## LaYB8 (space group P4_2/mnm)
DFT-r2SCAN results
bulk modulus: 177 GPa

## B8O3S6 (space group C2)
r2SCAN+rVV10 results
bulk modulus: 44 GPa

## Fe7Si (space group Pm-3)
DFT-r2SCAN results
bulk modulus: 151 GPa

## RuVF6 (space group P-1)
r2SCAN+U results
bulk modulus: 40 GPa

## Zr2Cr3Ni (space group Cmcm)
DFT-r2SCAN results
bulk modulus: 107 GPa

## Ni2O3 (space group R-3)
r2SCAN+U results
bulk modulus: 214 GPa

## AlCr3Te6 (space group P-31m)
DFT-r2SCAN results
bulk modulus: 46 GPa

## LuCuO3 (space group Pnma)
r2SCAN+U results
bulk modulus: 152 GPa

## BaNi4O8 (space group P-3m1)
r2SCAN+U results
bulk modulus: 94 GPa

## LuNiO3 perovskite (space group P2_1/c)
r2SCAN+U results
bulk modulus: 201 GPa

## CsNdTe4 (space group P4/nbm)
r2SCAN+rVV10 results
bulk modulus: 29 GPa

## LaRh2Pt5Al4 (space group I4/mmm)
DFT-r2SCAN results
bulk modulus: 176 GPa

## MgFe2O4 (space group R-3m)
DFT-r2SCAN results
bulk modulus: 106 GPa
experiment: MgFe2O4 (inverse spinel, Fd-3m): bulk modulus 182 GPa (powder)

## FeGeTe (space group C2/m)
DFT-r2SCAN results
bulk modulus: 21 GPa

## CsRbCu4F12 (space group Pmn2_1)
r2SCAN+rVV10 results
bulk modulus: 41 GPa

## Mn3TeCl10 (space group Pnn2)
r2SCAN+rVV10 results
bulk modulus: 33 GPa